With r2SCAN, we obtain for trigonal MoB<sub>2</sub>P<sub>4</sub> (space group P3m1, trigonal) an E<sub>form</sub> of -0.5 eV per atom.
Calculations on Bi2MgO6 (space group P42/mnm) with r2SCAN yield a computed smallest direct band-gap energy E<sub>g</sub>,dir of 0.10 eV. Experimentally, it has an optical gap of 1.8 eV (at an unstated temperature, on a degenerate n-type polycrystal).
With r2SCAN, we obtain for orthorhombic RaPd<sub>3</sub> (space group Pnma, orthorhombic) a crystallographic density D<sub>x</sub> of 9.12 g/cc, a formation energy ΔE<sub>cp</sub> relative to the most competing phases of 59 meV per atom, a cohesive energy of 3.78 eV per atom and a density of states at the Fermi level of 0.61 per eV per atom.
With r2SCAN+rVV10, we obtain for monoclinic K<sub>2</sub>Au<sub>2</sub>ZrTe<sub>4</sub> (space group C2, monoclinic) an E<sub>form</sub> of -0.7 eV per atom.